Computed values

HSE predicts that Pb4S2SeTe [R-3m] has a calculated widest gap in the density of states around EF of 0.941 eV and a calculated HOMO-LUMO gap of 0.941 eV. r²SCANh gives a Rb-on-Cs substitution (next to 2 Cs and 8 I) in cesium lanthanum iodide Cs3LaI6 [P42/m] (1/12 substitution) a calculated widest gap in the density of states around EF of 4.436 eV and a calculated HOMO-LUMO gap of 4.436 eV. HSE gives a Sb-on-Te substitution in Cd7S3Se2Te2 [Imm2] (1/4 substitution) a calculated widest gap in the density of states around EF of 0.506 eV and a calculated HOMO-LUMO gap of 0.000 eV. DD-RSH-CAM gives a neutral Ca monovacancy in calcium magnesium titanium oxide CaMgTi2O6 [R3] (supercell of 40 atoms) (remark: doubtful) a calculated widest gap in the density of states around EF of 3.054 eV. As measured, PbSe0.5Te0.5 (alloy, Fm-3m) has a band gap of 0.3 eV (300 K, optical gap). TM predicts that ordered PbSe0.5Te0.5 [Pmn21] has a calculated widest gap in the density of states around EF of 0.438 eV and a calculated HOMO-LUMO gap of 0.438 eV. HSE12 gives a Sb-on-Te substitution (site 4 of 4) in MgCd2SeTe2 [P3m1] (1/12 substitution) (remark: doubtful: the run may have ended in a false, metastable or unconverged electronic or spin state) a calculated widest gap in the density of states around EF of 1.159 eV, a total spin moment per cell of 0.000 Bohr magnetons and a largest on-site spin moment of 0.000 Bohr magnetons. EV93 predicts that a Bi-on-Te substitution in Sr2OTe [P4/nmm] (1/8 substitution) has a calculated widest gap in the density of states around EF of 1.284 eV and a calculated HOMO-LUMO gap of 0.315 eV. In experiments on undoped AgGaO2 (R-3m), the optical gap is 2.38 eV (optical onset). HSE gives a Br-on-O substitution in α-silver gallium oxide (dopant: Br, 7.14%) a calculated widest gap in the density of states around EF of 1.517 eV and a calculated HOMO-LUMO gap of 0.000 eV. DD-RSH-CAM gives sodium orthotitanate (Na4TiO4) [P-1] a calculated widest gap in the density of states around EF of 7.276 eV and a calculated HOMO-LUMO gap of 7.276 eV. r²SCAN gives a Ga-on-Fe substitution in lithium lanthanum iron oxide LiLa2FeO6 [R-3] (1/4 substitution) (remark: not the ground state) a calculated widest gap in the density of states around EF of 1.142 eV and a calculated HOMO-LUMO gap of 0.000 eV. Experiment gives undoped AgInTe2 (chalcopyrite, I-42d) a band gap of 0.96 eV. DFT-LDA gives a Hf-on-In substitution in chalcopyrite silver indium telluride (1/8 substitution) (remark: doubtful: the moment doesn't fit the electron count, so bands are partly filled on this k-mesh) a calculated widest gap in the density of states around EF of 0.264 eV and a calculated HOMO-LUMO gap of 0.000 eV. r²SCAN gives ordered Ga0.5Al0.5N [Cm] a calculated widest gap in the density of states around EF of 3.466 eV and a calculated HOMO-LUMO gap of 3.466 eV. In experiments on Cu2WO4 (P1), the band gap is 1.97 eV (powder, diffuse reflectance). DD-r²SCANH gives Cu2WO4 [P-1] a calculated widest gap in the density of states around EF of 2.427 eV and a calculated HOMO-LUMO gap of 2.427 eV. HSE predicts that neutral interstitial Li in yttrium aluminum oxide Y3AlO6 [R-3] (supercell of 40 atoms) has a calculated widest gap in the density of states around EF of 6.097 eV and a calculated HOMO-LUMO gap of 0.000 eV. r²SCAN+SOC predicts that a neutral Zn-on-Hg antisite defect in ordered Hg0.4Zn0.6Se [Cm] (supercell of 30 atoms) has a calculated widest gap in the density of states around EF of 0.622 eV and a calculated HOMO-LUMO gap of 0.622 eV. DSH gives K2RuO2F4 [C2/m] a calculated widest gap in the density of states around EF of 6.156 eV and a calculated HOMO-LUMO gap of 6.156 eV. In experiments on undoped CaTiO3 (Pnma), the band gap is 3.5 eV (powder). optB86b-vdW gives a Mo-on-Ti substitution in orthorhombic calcium titanate (dopant: Mo, 25%) a calculated widest gap in the density of states around EF of 1.996 eV and a calculated HOMO-LUMO gap of 0.000 eV. DSH predicts that a P-on-Bi substitution in intermetallic Na2Li2CaBi2 [R-3m] (1/8 substitution) has a calculated widest gap in the density of states around EF of 1.060 eV and a calculated HOMO-LUMO gap of 1.060 eV. DFT-LDA gives Zn7Se2Te5 [Cm] a calculated widest gap in the density of states around EF of 0.443 eV and a calculated HOMO-LUMO gap of 0.443 eV. In experiments on undoped TiO2 (anatase, I41/amd), the band gap is 3.18 eV. HSE predicts that a Mn-on-Ti substitution in ramsdellite-type titanium dioxide (1/16 substitution) has a calculated widest gap in the density of states around EF of 3.591 eV, a calculated HOMO-LUMO gap of 3.591 eV, a total spin moment per cell of 3 Bohr magnetons and a largest on-site spin moment of 2.754 Bohr magnetons. r²SCAN gives an O-on-N substitution (next to 1 In and 5 Sc) in scandium indium gallium nitride Sc4InGaN6 [Pm] (1/12 substitution) a calculated widest gap in the density of states around EF of 1.389 eV and a calculated HOMO-LUMO gap of 0.000 eV. HSE gives Se substituting for As (8-fold site) in Nb4Rh5As5 [I-4] (1 in 15) a calculated widest gap in the density of states around EF of 1.431 eV and a calculated HOMO-LUMO gap of 0.000 eV. GGA-PBEsol gives a neutral In-on-Y antisite defect in yttrium scandium indium nitride YScInN3 [P2/m] (supercell of 24 atoms) a calculated widest gap in the density of states around EF of 1.346 eV and a calculated HOMO-LUMO gap of 1.346 eV. DFT-LDA predicts that ordered GeS0.5Se1.5 [Cm] has a calculated widest gap in the density of states around EF of 0.962 eV and a calculated HOMO-LUMO gap of 0.962 eV. HSE predicts that a Cl-on-S substitution (site 6 of 8) in ordered Cd0.125Zn0.875S [Pm] (1/16 substitution) has a calculated widest gap in the density of states around EF of 2.768 eV and a calculated HOMO-LUMO gap of 0.000 eV. r²SCAN predicts that a neutral C interstitial in AcCN2F [P21/m] (supercell of 40 atoms) (remark: doubtful) has a calculated widest gap in the density of states around EF of 1.924 eV. DD-r²SCANH predicts that a Cl-on-O substitution (next to 1 Ge and 2 Ti) in TiGeO4 [Pmmm] (1/24 substitution) (remark: doubtful) has a calculated widest gap in the density of states around EF of 2.007 eV. MS0 gives Al6P3As2Sb [Cm] a calculated widest gap in the density of states around EF of 1.322 eV and a calculated HOMO-LUMO gap of 1.322 eV. HSE predicts that a Sb-on-Bi substitution in scandium lead bismuth oxide ScPb2BiO6 [P21/c] (1/4 substitution) has a calculated widest gap in the density of states around EF of 2.488 eV and a calculated HOMO-LUMO gap of 2.488 eV. Experiment gives undoped Zn2SiO4 (willemite, R-3) a band gap of 5.4 eV. GGA-PBEsol predicts that a Br-on-O substitution in zinc silicate-II (1/16 substitution) has a calculated widest gap in the density of states around EF of 2.285 eV and a calculated HOMO-LUMO gap of 0.000 eV. r²SCAN predicts that a Se-on-Te substitution (site 4 of 4) in ordered CdS0.2Te0.8 [Cm] (1/12 substitution) has a calculated widest gap in the density of states around EF of 1.021 eV and a calculated HOMO-LUMO gap of 1.021 eV. GGA-PBEsol predicts that the gallium aluminum nitride GaAl6N7 [Imm2] has a calculated widest gap in the density of states around EF of 3.008 eV and a calculated HOMO-LUMO gap of 3.008 eV.